With strained cells' levels (r2SCAN, without spin-orbit coupling), we obtain for BeAl2S4 (I-4) (temperature: 600, bands: hse06, carriers: holes, doping: 19) a deformation potential constant for holes of 1.3 eV. Calculations on ZnGaAlTe4 (I-4) with hybrid DFT (HSE06) yield a calculated Eg of 1.9 eV. Calculations on Ti2Ta3Mo4 (P-3m1) with the bands' velocities (r2SCAN, with PBEsol's spin-orbit correction) yield a ħω_p (r²SCAN) of 4.84 eV. Calculations on NaNb2O4 (Pbcm) with DFT (r2SCAN) (remark: the magnetic order is undecided) yield a total magnetic moment per atom of 0.1 μB/atom. With r2SCAN with the gap of HSE06, with independent particles, we obtain for Ba3Sc4O9 (R-3) a maximum principal long-wavelength index of refraction of 2.04 and a Wemple–DiDomenico oscillator energy of 9.2 eV. With G0W0 from r2SCAN, we obtain for Sc5NbRu6 (P-3m1) (start: r²SCAN) a G0W0 quasiparticle lifetime of electrons 2 eV above the Fermi level of 13.5 fs, a single-shot GW inelastic MFP of excited electrons at 2 eV of 3.0 nm, a G0W0 hole lifetime at 2 eV of 5.1 fs, an inelastic mean free path (IMFP) of 2 eV holes from G₀W₀ of 1.1 nm and a single-shot GW inelastic MFP of excited electrons at 5 eV of 0.8 nm. Calculations on a (0001)-oriented MnCo5Al4 surface (R-3m) with DFT (r2SCAN) yield a γ_surf of 2.5 J/m2. With Boltzmann equation in PET-MAD, on a structure that the potential relaxed and DFT didn't, we obtain for AgMoO2(AsO4) (P2_12_12_1) (temperature: 300) a proportion of lattice thermal conductivity due to interband phonon tunnelling at 300 K (Boltzmann transport, machine-learned interatomic potential) of 52.45 %, a MLIP-BTE ratio of four-phonon to total scattering for heat-conducting modes at T = 300 K of 19.1 %, a phonon mean free path at 50% cumulative lattice thermal conductivity at 300 K (BTE, machine-learning potential) of 1.1 nm, an aa component of the lattice thermal conductivity tensor at 300 K (phonon Boltzmann equation, ML interatomic potential) of 1.37 W/(m·K), a lattice thermal conductivity along the b axis at 300 K from the Boltzmann transport equation with a machine-learning potential of 0.57 W/(m·K) and a κph ∥ c (300 K, BTE, ML potential) of 0.72 W/(m·K). With the Boltzmann equation for a metal (r2SCAN, scaled by Ziman's formula, with PBEsol's spin-orbit correction), we obtain for Sc3SnB (Pm-3m) a Ziman resistivity ρe-ph at T = 77 K (r²SCAN plus SOC correction, if any) of 6.44 micro-ohm cm. Calculations on Pd4SnSb3 (Imm2) with DFT (r2SCAN) yield a bulk elastic modulus of 117 GPa. Calculations on CaMgSn2As4 (I-4) (temperature: 300) with Boltzmann equation in PET-MAD, on a structure that the potential relaxed and DFT didn't yield a proportion of lattice thermal conductivity due to interband phonon tunnelling at 300 K (Boltzmann transport, machine-learned interatomic potential) of 4.78 %, a MLIP-BTE ratio of four-phonon to total scattering for heat-conducting modes at T = 300 K of 9.3 %, a phonon mean free path at 50% cumulative lattice thermal conductivity at 300 K (BTE, machine-learning potential) of 15.0 nm, an aa component of the lattice thermal conductivity tensor at 300 K (phonon Boltzmann equation, ML interatomic potential) of 2.54 W/(m·K), a lattice thermal conductivity along the b axis at 300 K from the Boltzmann transport equation with a machine-learning potential of 2.54 W/(m·K) and a κph ∥ c (300 K, BTE, ML potential) of 1.91 W/(m·K). With hybrid DFT (HSE06), we obtain for rhombohedral BiFeO3 (temperature: 300) (remark: without scattering by spins) a HSE06 BTE lattice thermal conductivity κL in the best-conducting direction at 300 K of 3.54 W/(m·K), an average isotopically pure lattice thermal conductivity at 300 K (BTE, HSE06) of 3.40 W/(m·K), a lattice thermal conductivity along the a axis at 300 K from the Boltzmann transport equation with HSE06 of 3.54 W/(m·K), a phononic thermal conductivity κph parallel to the crystallographic b axis at 300 K from the BTE at the HSE06 level of 3.54 W/(m·K) and a lattice part of the thermal conductivity parallel to c at 300 K (Boltzmann transport theory, HSE06 hybrid DFT) of 3.13 W/(m·K). In the lab, it shows a thermal conductivity of 2.17 W/(m K) (295 K, optothermal Raman thermometry). With DFT (r2SCAN), we obtain for the (201) surface of BaCu3As2 (C2/m) a workfunction of 3.7 eV. With DFT (r2SCAN), we obtain for Ba5Ag2 (C2/c) a volume per atom of 48 Å^3/atom. Calculations on Os2Al3 (I4/mmm) with r2SCAN+rVV10 yield a ΔHf of -0.5 eV per atom. With DFT (r2SCAN), we obtain for Sc2PtGe (P21/m) a hyperbolic bandwidth of 0.00 eV, a CIELAB chroma of 8, a CIE L* of 77, an a* value of -1, a CIE 1976 colour parameter b* of 7 and a minimum plasma energy over polarizations of 0.81 eV. With DFT (r2SCAN), we obtain for Y2TeO6 (P2_12_12_1) a high-frequency dielectric constant ε∞ (r2SCAN) of 3.73. Calculations on Ge2Te3 (P-31m) with Boltzmann equation in r2SCAN+rVV10 yield a r2SCAN BTE coherent share of κ_lat at 300 K of 6.00 % and a mean phonon Γ/ω (r2SCAN+vdW, 300 K) of 2.5 %. Calculations on Sr5YO6 (C2/m) with DFT (r2SCAN) yield a ΔHf of -3.0 eV per atom. With DFT (PBEsol), we obtain for LiLa3Se4 (Pm-3m) (wavelength: 633, thickness: 10) a minimum plasma energy over polarizations of 4.03 eV, a median-to-maximum ratio of the plasma frequencies along the three principal axes of 1, a R at 633 nm of 13 %, a plasmonic figure of merit −ε′/ε″ at 633 nm of 0.00, a CIE L* of 49 and an a* value of -3. With r2SCAN+rVV10, we obtain for KAlTe2 (I4/mcm) a volume per atom of 32 Å^3/atom. With DFT (PBEsol), we obtain for Zr2Si (I4/mcm) a bulk resistivity at room temperature of 20 micro-ohm cm. In the lab, it shows a resistivity of 49.4 μΩ cm (tetragonal). With DD-r2SCANH with spin-orbit coupling, we obtain for Sc2O2Se (P63/mmc) an energy by which the lowest direct gap exceeds the band gap with the DD-r2SCANH functional of 0.70 eV. Calculations on K2ZnS2 (Ibam) with DFT (r2SCAN) yield a r2SCAN-BTE phonon thermal conductivity at 300 K, maximised over all directions of 2.32 W/(m·K). With r2SCAN+rVV10, we obtain for MoRuBe (Pnma) a modulus of rigidity (G) of 130 GPa and an elastic modulus of 334 GPa. Calculations on Al3Se4 (P-43m) with DFT (PBEsol) yield a volume per atom of 24 Å^3/atom. Calculations on Ba5Cr5O14 (P-3m1) with hybrid DFT (HSE06) yield a calculated direct gap Eg^dir of 0.59 eV. Calculations on Y2CS (R-3m) with DFT (r2SCAN) yield a mass per unit volume of 4.84 g/cc and a cohesive energy of 6.24 eV per atom. With hybrid DFT (HSE06), we obtain for SrZn7O8 (P3m1) a calculated Eg of 2.7 eV. Calculations on a (110)-oriented NbPd2 surface (Immm) with DFT (r2SCAN) yield a workfunction of 4.7 eV. Calculations on TaNi4P2 (P4_2/mnm) with r2SCAN, from the optical spectrum yield a Drude plasma frequency of 2.82 eV. Calculations on NaSi2N3 (Cmc2_1) with DFT (r2SCAN) yield an optical dielectric constant of 3.90, a lowest optic-mode frequency ω_opt,min of 203 1/cm, a highest Γ-point phonon frequency including LO–TO splitting of 1262 1/cm and a Pekar factor 1/ε∞ − 1/ε_0 of 0.1318.